HfMoN2 [P4/mmm], on the lattice of HfZrN2 by DFT-r2SCAN -> min. optical phonon freq. at Γ (imag. as negative) -111.6 cm⁻¹
orthorhombic perovskite lanthanum yttrium oxide by DFT-r2SCAN (remark: doubtful) -> directionally averaged hole effective mass (harmonic mean) 1.793 m0
ordered Zn0.5Cd0.5Ga2Se4 [C2] by DFT-PBE (remark: doubtful) -> directionally averaged hole effective mass (harmonic mean) 0.646 m0
W3Mo [R-3m], +1% biaxial strain in the (0001) plane by DFT-r2SCAN -> calculated VBM–CBM gap 0.0 eV
La2RuTiO6 [Fm-3m] by DFT (LDA) -> formation energy from the elements -3.1 eV per atom
In2SbI, sheet by vdW-DF-C09 (remark: doubtful) -> IP 3.5 eV
InAuO [Pma2] by optB88-vdW -> formation energy from the elements -0.4 eV per atom
GaAl2 [I4/mmm], +1.6% uniaxial strain along [100], other dimensions held by DFT-PBE (remark: doubtful: the k-mesh, or the interpolation on it, may be too coarse) -> average DOS within approximately ±0.2 eV of the Fermi level 0.356 states/eV per atom, mean magnitude of the group velocity on the Fermi surface 13.21 10⁵ m/s
ordered W0.5Mo0.5O3 [P4cc] by DFT (LDA) (remark: without LO-TO splitting) -> top zone-centre optical mode 1058 cm⁻¹
CuGaSe2 [P-4m2] by DFT (LDA) -> cell volume per atom 21 Å3/atom [expt.: CuGaSe2 (I-42d): volume = 21.76 Å³/atom (293 K, diffraction)]
B2AsSb [R3m] by DFT-r2SCAN -> formation energy from the elements 0.2 eV per atom
TiFe [Pm-3m], at 8 GPa by MACE-MPA-0 (machine-learned potential) -> cell volume per atom 12 Å3/atom [expt.: TiFe (Pm-3m) at ambient pressure: volume = 13.18 Å³/atom (diffraction)]
Ta2V2CN3 [P-6m2] by PW91 (remark: doubtful) -> average DOS within approximately ±0.2 eV of the Fermi level 0.541 states/eV per atom
inverse Heusler Mn2CoAl, +1.6% biaxial strain in the (001) plane by DFT-PBEsol (remark: doubtful) -> density 7.101 g cm⁻³, mean distance to the closest neighbouring atom 2.459 Å, shortest center-to-vertex distance in the Mn coordination polyhedron 2.459 Å, longest Mn bond length in the first coordination shell 2.459 Å, perpendicular strain ε⊥ along the (001) normal -1.405 %
Cd3SeTe2 [P63mc] by DFT-PBE -> calculated minimum direct band gap 0.232 eV
ordered In0.8Ga0.2N [R3m] by PET-MAD-S 1.6+D3(BJ) (machine-learned potential) -> bulk modulus B0 148 GPa
InB7N8 [Cmm2], at 2 GPa by GFN1-xTB (tight binding) -> cell volume per atom 10 Å3/atom
zinc-blende ZnSe [F-43m] by PBEsol+D3(BJ)+SOC -> ν_VRH 0.318, vL (polycrystal) 4.446 km s⁻¹, shear sound speed (polycrystalline) 2.296 km s⁻¹, Debye characteristic temperature from elastic data 274.1 K [expt.: Poisson's ratio = 0.28 (zinc blende), longitudinal speed of sound = 4.58 km/s, transverse speed of sound = 2.46 km/s, Debye temperature = 278.5 K (from elastic constants, ultrasonic elastic constants at low temperature)]
Pt4Co2Ge3 [Amm2] by DFT-PBEsol -> average DOS within approximately ±0.2 eV of the Fermi level 0.680 states/eV per atom, spin polarisation near the Fermi level -42.61 %, maximum atom-resolved spin moment 0.789 μ_B
ordered HfSSe0.5Te0.5 [P3m1] by r²SCAN+D3(BJ) -> formation energy from the elements -1.4 eV per atom
W2CoB2 [Immm], -0.5% uniaxial strain along [100] by DFT-PBEsol -> cell parameter a 3.148 Å, b 4.535 Å, length of lattice vector c 7.060 Å, density 14.77 g cm⁻³, mean distance to the closest neighbouring atom 2.090 Å, shortest center-to-vertex distance in the B coordination polyhedron 1.877 Å [expt.: W2CoB2 (Immm): a = 3.177, b = 4.564, c = 7.075 Å (diffraction, on the paper's own axes)]
TiZr3O8 [I4/mmm], at 6 GPa by r²SCAN+rVV10 -> cell volume per atom 10 Å3/atom
BaMnSb2 [I4/mmm], at 0.5 GPa by r²SCAN+rVV10 -> maximum atom-resolved spin moment 4.093 μ_B [expt.: BaMnSb2 (I4/mmm): ordered moment = 3.95 μB (for Mn, at 4 K, by neutron diffraction, on a single crystal)]
GeSi2 [C2/m], -3% uniaxial strain along [100] by DFT-PBE -> longest Si bond length in the first coordination shell 2.427 Å, mean transverse strain ε_trans 0.674 %